First-principles data

1. Mn15Si26 (space group I-42d, no. 122): r2SCAN+rVV10 total magnetic moment per atom 0.02 μB/atom
2. NaOsO3 (space group Pnma): optB88-vdW (remark: in its own antiferromagnetic order) total magnetic moment per atom 0.00 μB/atom
3. C40 TaSi2 (space group P6422, no. 181): B3LYP total magnetic moment per atom 0.00 μB/atom
4. Cu2NiSn (space group Fm-3m): DFT-r2SCAN total magnetic moment per atom 0.00 μB/atom
5. NbCo3 (space group P63mc): DFT-PBE total magnetic moment per atom 0.56 μB/atom [measured: NbCo3 (C15, Fd-3m): saturation moment per atom = 0.128 μB]
6. CeRh3 (space group Pm-3m, no. 221): r2SCAN+rVV10 total magnetic moment per atom 0.00 μB/atom
7. Fe3Si (space group Fm-3m): MS2 (remark: in its own antiferromagnetic order) total magnetic moment per atom 0.00 μB/atom [measured: saturation moment per atom = 1.15 μB (D0_3, polycrystal, 300 K, MPMS magnetometry)]
8. orthorhombic LuFeO3 (space group Pnma): BLYP (remark: in its own antiferromagnetic order) total magnetic moment per atom 0.00 μB/atom [measured: saturation moment per atom = 0.0108 μB (orthoferrite, in a saturating field, weak ferromagnetic moment of canted antiferromagnet)]
9. FeSiO3 (space group Pbca): B3LYP (remark: in its own antiferromagnetic order) total magnetic moment per atom 0.00 μB/atom
10. Cu3CdTi4O12 (space group Im-3, no. 204): revPBE+D3 (remark: in its own antiferromagnetic order) total magnetic moment per atom 0.00 μB/atom
11. L21 Mn2VGa: rev-vdW-DF2 total magnetic moment per atom 0.49 μB/atom [measured: saturation moment per atom = 0.47 μB (L21, at 4.2 or 5 K)]
12. ε-FeSi: r2SCAN0 (remark: in its own antiferromagnetic order) total magnetic moment per atom 0.00 μB/atom [measured: FeSi (phase not stated): saturation moment per atom = 0.1 μB (5 K, disordered alloy, per Fe atom, magnetisation measurements)]
13. Mn2SiO4 (space group Pnma, no. 62): rev-vdW-DF2 (remark: in its own antiferromagnetic order) total magnetic moment per atom 0.00 μB/atom
14. Ru2VGe (space group Fm-3m): rVV10 total magnetic moment per atom 0.25 μB/atom
15. CeWO4Cl (space group Pc, no. 7): PBE0 total magnetic moment per atom 0.14 μB/atom
16. corundum-type Ti2O3 (space group R-3c): PBE0 (remark: in its own antiferromagnetic order) total magnetic moment per atom 0.00 μB/atom
17. millerite (NiS) (space group R3m): rVV10 total magnetic moment per atom 0.00 μB/atom
18. Sm2Mn3Sb4S12 (space group C2/m, no. 12): r2SCAN0 (remark: in its own antiferromagnetic order; 4f moments left out) total magnetic moment per atom 0.00 μB/atom
19. CsCl-type ScIr: DFT (LDA) total magnetic moment per atom 0.00 μB/atom
20. Heusler Co2TiAl (space group Fm-3m): r2SCAN0 (remark: in its own antiferromagnetic order) total magnetic moment per atom 0.00 μB/atom [measured: saturation moment per atom = 0.1875 μB (5 K, SQUID magnetometry)]
21. A15 Nb3Pb: revPBE+D3 total magnetic moment per atom 0.00 μB/atom
22. Cu3Au-type ScPt3: DFT-PBEsol total magnetic moment per atom 0.00 μB/atom
23. Heusler Co2FeSi: DFT-HSE06 total magnetic moment per atom 1.50 μB/atom [measured: saturation moment per atom = 1.48 μB (full Heusler)]
24. double perovskite Cs2NaFeCl6: AM05 (remark: in its own antiferromagnetic order) total magnetic moment per atom 0.00 μB/atom
25. YCo3B2 (space group P6/mmm, no. 191): HSEsol (remark: in its own antiferromagnetic order) total magnetic moment per atom 0.00 μB/atom
26. DyFeO3 (space group Pnma, no. 62): r2SCAN+rVV10 (remark: in its own antiferromagnetic order; 4f moments left out) total magnetic moment per atom 0.00 μB/atom
27. TiRh (space group P4/mmm): PBE+D3 total magnetic moment per atom 0.00 μB/atom
28. CoB (space group Pnma, no. 62): BEEF-vdW total magnetic moment per atom 0.00 μB/atom
29. CeRu2Si2 (space group I4/mmm, no. 139): optB88-vdW total magnetic moment per atom 0.00 μB/atom
30. Cs2AgF4 (space group Cmce, no. 64): vdW-DF3-opt2 (remark: in its own antiferromagnetic order) total magnetic moment per atom 0.00 μB/atom [measured: saturation moment per atom = 0.1143 μB (K2NiF4-type layered perovskite, powder, 5 K, field-magnetization scan)]
31. FeAl (space group Pm-3m, no. 221): DFT (LDA) total magnetic moment per atom 0.32 μB/atom
32. ZrCl3 (space group P63/mcm, no. 193): vdW-DF2 total magnetic moment per atom 0.00 μB/atom